Within r²SCAN, a (1 1 0)-oriented ZrNi₄Ag surface (F-43m, #216) (without spin polarization) is found to have a work function φ of 4.2 eV. Within r²SCAN+rVV10, HgCd2BeTe4 (Cmc21) is found to have an atomic volume of 31 A^3/atom. Within HSE06, Be3(BO3)(CO3)(OH) (P21) is found to have a calculated E_gap of 7.1 eV. SrTiO (P-1) was studied in r²SCAN, where its highest magnetic moment on any atom equals 0.54 μ_B, its magnetization equals 0.00 T and its unsigned degree of spin polarisation at E_F equals 0.00 %. CuAl₂PN₄ (Pc, #7) was studied in r²SCAN, where its calculated E_gap equals 2.5 eV. Ti₂RuO (P-6m2, #187) was studied in r²SCAN, where its formation enthalpy equals -1.5 eV per atom. Within r²SCAN, Ba₃MgO₄ (P4/nmm, #129) is found to have a formation enthalpy of -2.8 eV per atom. Within HSE06, Ni2In-type strontium fluoride is found to have a calculated min. direct gap of 8.29 eV. Within r²SCAN, Sr2Gd2O5 (R-3m) is found to have an atomic volume of 16 A^3/atom. Within r²SCAN+rVV10, RhNbF₈ (C2/c, #15) is found to have a ρ of 5.13 g cm⁻³, an energy above the convex hull of competing phases of 69 meV atom⁻¹ and an atomisation energy per atom of 4.65 eV per atom. Within r²SCAN, Fe₅ZnAl₉ (I4, #79) is found to have an incompressibility of 120 GPa. Within r²SCAN, a (20-21)-oriented Y₂BeSi₃ surface (P6/mmm, #191) is found to have a work function φ of 4.1 eV. MnPd₂Zn₃ (Pmmm, #47) was studied in r²SCAN, where its ρ equals 9.14 g cm⁻³, its energy above the convex hull of competing phases equals 23 meV atom⁻¹, its atomisation energy per atom equals 3.05 eV per atom and its density of states at the Fermi energy equals 0.37 per eV per atom. Within r²SCAN+rVV10, Pt₂Se (Pm-3n, #223) is found to have a net magnetic moment μ of 0.0 Bohr magnetons per atom. CuNbCO₅ (C2/m, #12) was studied in r²SCAN+rVV10, where its formation enthalpy equals -1.8 eV per atom. Within LDA, Cr₃SiP₂ (Pnma, #62) (compare: mixture) is found to have a LDA equilibrium volume of 11.71 A^3/atom, a LDA formation energy of -0.520 eV per atom and a maximum atomic moment m_max within the LDA of 0.00 μ_B. Sr₅CoP₄ (P2₁/m, #11) was studied in r²SCAN, where its formation enthalpy equals -1.1 eV per atom. Mg₃V₄(PO₄)₆ (P-1, #2) was studied in r²SCAN+U, where its incompressibility equals 131 GPa. Li₄BeSe₃ (I4₁/a, #88) was studied in HSEsol, where its calculated min. direct gap equals 3.38 eV, its calculated E_g (with SOC) equals 3.31 eV, its ρ equals 3.33 g cm⁻³ and its energy above the convex hull of competing phases equals 121 meV atom⁻¹. CaFe₈As₂₅ (Pm-3, #200) was studied in r²SCAN, where its net magnetic moment μ equals 0.0 Bohr magnetons per atom. Within r²SCAN, Ba₂CaMnSe₄ (Cmc2₁, #36) is found to have a ρ of 4.62 g cm⁻³, an energy above the convex hull of competing phases of 63 meV atom⁻¹ and an atomisation energy per atom of 4.41 eV per atom. Within r²SCAN, Ca₃CrO₄ (Pmmm, #47) is found to have a highest magnetic moment on any atom of 2.52 μ_B, a magnetization of 0.00 T and an energy by which FM order is favored over the best competing order of -322.4 meV per magnetic atom. a (1 0 1)-oriented K₃Na₂SiP₃ surface (P2₁/c, #14) was studied in r²SCAN, where its ionization potential (IP) equals 2.4 eV. Ba₂FeN (I4/mcm, #140) was studied in r²SCAN, where its shear modulus equals 21 GPa and its elastic modulus (E) equals 53 GPa. chromium(III) borate (R-3c, #167) was studied in r²SCAN+U, where its ρ equals 4.24 g cm⁻³ and its energy above the convex hull of competing phases equals -46 meV atom⁻¹. Within r²SCAN, Sc₂GaB₂ (P-6m2, #187) is found to have a net magnetic moment μ of 0.0 Bohr magnetons per atom. Within r²SCAN, a (2 1 0)-oriented DyPtAu surface (Pnma, #62) is found to have a work function φ of 3.8 eV. CoGe₇ (P-43m, #215) was studied in r²SCAN, where its formation enthalpy equals 0.2 eV per atom. V₂Pd₄Cu (Immm, #71) was studied in r²SCAN, where its atomic volume equals 14 A^3/atom. Within r²SCAN+rVV10, bismuth triselenide (C2/m, #12) is found to have an atomic volume of 29 A^3/atom. In experiments on Bi2Se3 (R-3m), the volume is 28.38 Å³/atom (diffraction). Within r²SCAN+rVV10, Ni₂Sb₂Te₅ (C2/m, #12) is found to have a formation enthalpy of -0.1 eV per atom. MoFe₃Au₃ZnSn (P4/nmm, #129) was studied in r²SCAN, where its calculated E_gap equals 0.0 eV.